PET-OMat-S (machine-learned potential) gives GdN in Fm-3m (-1% biaxial strain in the (110) plane) (remark: without LO-TO splitting) a maximum zone-center phonon frequency (no LO-TO splitting) of 126 cm⁻¹.
GGA-PBE gives MnZrSi₂ in Immm an average volume per atom of 15 Å³/atom. In experiments on MnZrSi2 (Immm), the volume is 14.72 Å³/atom (diffraction).